PBE predicts that MgAl2O4 (Imma) has a volume of 9.6 Å³/atom. As measured, MgAl2O4 (Fd-3m) has a volume of 9.42 Å³/atom (diffraction).

PET-OMat-S (machine-learned potential) predicts that Ti$_{2}$Ag intermetallic (No. 139) has a volume of 17.3 Å³/atom.

PBE gives wurtzite GaN a volume of 12.2 Å³/atom. Experiment gives it a volume of 11.52 Å³/atom (diffraction).

MACE-MPA-0 (machine-learned potential) gives silver phosphide (Ag$_{2}$P) (No. 191) a volume of 17.7 Å³/atom.